First-principles data

Compound; Space group; System; Method; Remark; Calculated band gap Eg [eV]; measured
BaGaGeH(11-20) surface; P3m1, #156; 8.6 Å thick film; HSE06 hybrid DFT; -; 0.97; -
BeHg3Te2S2; Amm2, #38; -; r2SCAN meta-GGA; doubtful: the gap is so narrow that the bands may be crossed or inverted; 0.03; -
beta-LiAlH4; -; -; PBEsol+D3(BJ); -; 3.73; -
Ni3Pd3InSn; Pm; -; r2SCAN meta-GGA; -; 0.00; -
4H-PbI2; -; free-standing 2D crystal, 1 monolayer; HSE06@PBE; -; 3.22; PbI2 (P63mc): optical gap 2.58 eV (nanostructure, 3 layers, 3 nm, 4 K, exciton photoluminescence peak wavelength)
Ti3CN2(100) surface; P4/nmm, #129; 4.5 Å thick film; HSE12s; -; 0.00; -
PbBrI(100) surface; Pnma, #62; 8.7 Å thick film; HSEsol; -; 3.35; -
LaRhIn2(001) surface; Cmcm, #63; 4.0 Å thick film; HSE06 hybrid DFT; -; 0.00; -
KICl2(001) surface; C2/c, #15; 13.0 Å thick film; DFT-LDA; -; 2.19; -
CaBiBS4; C2/m, #12; -; HSE06+D3; -; 2.73; -
Cu5Al4(110) surface; I4/mmm, #139; 22.2 Å thick film; r2SCAN meta-GGA; -; 0.00; -
VCoSi; Pnma, #62; -; DFT (PBEsol); -; 0.00; -
Na3HoCl6; P21/c; -; HSE06 hybrid DFT; -; 5.74; -
Rb2HgGeSe4(100) surface; I-4, #82; 3.9 Å thick film; DFT (PBEsol); -; 1.55; -
YNbN2(010) surface; Pnma, #62; 4.9 Å thick film; HSE06 hybrid DFT; -; 0.00; -
CsI2Br; Pnma, #62; -; PBEsol+D3(BJ); -; 1.94; -
Sr2Mg2Ag3AuZn2; C2, #5; -; DFT (PBEsol); -; 0.00; -
A15 V3Pd; -; -; HSE06 hybrid DFT; -; 0.00; band gap 0 eV (A15, a metal, no gap)
Nb3N; Pnma; (100) surface, 13.7 Å film; HSE06 hybrid DFT; -; 0.00; -
Mg2Ga2Al3(100) surface; C2/m, #12; 14.2 Å thick film; HSE06 hybrid DFT; -; 0.00; -
RbMgCrBr6(11-20) surface; P312, #149; 13.3 Å thick film; HSE06 hybrid DFT; -; 2.49; -
LaPdSn2(001) surface; Cmcm, #63; 9.3 Å thick film; DFT (PBEsol); -; 0.00; -
RbK5As2; P3m1, #156; -; HSE06 hybrid DFT; -; 0.62; -
BaBiS2F; P4/nmm, #129; -; r2SCAN+SOC; -; 0.61; -
Pd6Al5; Immm; -; HSE06 hybrid DFT; -; 0.00; -
Sc3Ir2Zn(101) surface; P4/mmm, #123; 6.1 Å thick film; HSE12; -; 0.00; -
FrAlPo2(001) surface; C2/c, #15; 12.3 Å thick film; r2SCAN meta-GGA; -; 2.03; -
BaAg2BiAs; P4/nmm; -; HSE06 hybrid DFT; -; 0.00; -
Zr2TaS6; C2/m, #12; -; rVV10; -; 0.00; -
CuPdCo8Ni; Cm, #8; -; HSE06 hybrid DFT; doubtful: it relaxed to a cell whose proportions differ from the given one's by over 8%; 0.00; -
Au3Zn; P-6m2, #187; -; HSE06 hybrid DFT; -; 0.00; -
CaC4O4(110) surface; I41/amd, #141; 9.7 Å thick film; TASK; -; 4.33; -